With DFT-HSE06, we obtain for orthorhombic Ba3MgGeN4 in Pnna a theoretical band gap of 2.38 eV.

Calculations on Cs4Sc3NpSe8 in R-3m with r2SCAN+rVV10 yield a theoretical band gap of 0.47 eV.

With DFT-r2SCAN, we obtain for rhombohedral Y-Co compound YCo3 in R-3m a theoretical band gap of 0.00 eV.

With DFT-r2SCAN, we obtain for hexagonal Tm-Tl compound Tm5Tl3 in P6_3/mcm (remark: 4f levels left out) a theoretical band gap of 0.00 eV.

With DFT-HSE06, we obtain for tetragonal Cu2MgGeSe4 in I-42m a theoretical band gap of 1.22 eV.

Calculations on monoclinic rubidium palladium oxide (Rb6Pd2O5) in Cm with DFT-r2SCAN yield a theoretical band gap of 0.75 eV.

With DFT-HSE06, we obtain for SrNiPdSb2 in P4/nmm a theoretical band gap of 0.00 eV.

With r2SCAN+rVV10, we obtain for monoclinic lithium gallium bromide (LiGaBr4) in P2_1/c a theoretical band gap of 3.98 eV.

With DFT-HSE06, we obtain for Ba2CrNbO6 in Fm-3m a theoretical band gap of 3.51 eV.

With DFT-HSE06, we obtain for monoclinic Tl2Au2P2Se6 in C2/m a theoretical band gap of 1.61 eV.

With DFT-HSE06, we obtain for rhombohedral thallium scandium sulfide (TlScS2) in R-3m a theoretical band gap of 1.31 eV. Experiment gives TlScS2 (P63/mmc) a band gap of 1.51 eV (optical).

Calculations on rhombohedral terbium technetium oxide (Tb6TcO12) in R-3 with DFT-HSE06 (remark: 4f levels left out) yield a theoretical band gap of 1.61 eV.

Calculations on orthorhombic Y-Nb-Ni compound YNbNi10 in Pmmm with DFT-r2SCAN yield a theoretical band gap of 0.00 eV.

With DFT-HSE06, we obtain for filled skutterudite BaRu4As12 a theoretical band gap of 0.00 eV.

Calculations on tetragonal strontium tin telluride (Sr4SnTe5) in I4 with DFT-HSE06 yield a theoretical band gap of 2.17 eV.

With DFT-HSE06, we obtain for rhombohedral SrCaSeS in R3m a theoretical band gap of 3.10 eV.

With DFT-HSE06, we obtain for tetragonal calcium nickel phosphide (CaNi2P2) in I4/mmm a theoretical band gap of 0.00 eV.

With DFT-HSE06, we obtain for Na2Ni(CN)4·3H2O in P-1 a theoretical band gap of 3.97 eV.

With DFT-HSE06, we obtain for Rb5LiO2Te in P4/mmm a theoretical band gap of 1.95 eV.

With r2SCAN+rVV10, we obtain for rhombohedral Y8Ge3AsTe3 in R-3m a theoretical band gap of 0.00 eV.

Calculations on tetragonal yttrium magnesium palladium phosphide (YMgPd5P2) in P4/mmm with DFT-r2SCAN yield a theoretical band gap of 0.00 eV.

Calculations on BaZn(SO4)2 in P-3 with DFT-HSE06 yield a theoretical band gap of 7.36 eV.

With DFT-HSE06, we obtain for PrNiO3 in Pnma (remark: 4f levels left out) a theoretical band gap of 0.00 eV.

Calculations on trigonal lithium cerium cobalt hydride (Li2CeCoH8) in P-3m1 with DFT-r2SCAN yield a theoretical band gap of 0.49 eV.

With DFT-r2SCAN, we obtain for monoclinic magnesium phosphide (MgP2) in P2_1/c a theoretical band gap of 1.00 eV.

Calculations on tetragonal silver copper sulfide (Ag3CuS2) in I4_1/a with DFT-HSE06 yield a theoretical band gap of 1.95 eV. As measured, Ag3CuS2 (room-temperature tetragonal, I41/amd) has a band gap of 1.05 eV (powder, 300 K, diffuse reflectance).

With DFT-HSE06, we obtain for orthorhombic lanthanum yttrium oxide (La5Y3O12) in I2_12_12_1 a theoretical band gap of 4.67 eV.

With DFT-HSE06, we obtain for orthorhombic barium uranium titanium telluride (Ba2UTiTe7) in Pnma a theoretical band gap of 0.00 eV.

With DFT-HSE06, we obtain for monoclinic KVTeO5 in P2_1/c a theoretical band gap of 4.54 eV.

Calculations on rhombohedral cesium tantalum sulfide (CsTa4S8) in R-3m with r2SCAN+rVV10 yield a theoretical band gap of 0.00 eV.

Calculations on rhombohedral sodium ruthenium oxide (NaRuO3) in R-3 with DFT-r2SCAN yield a theoretical band gap of 0.99 eV.

With DFT-HSE06, we obtain for monoclinic NiSb2F8·6H2O in P2_1/c a theoretical band gap of 6.32 eV.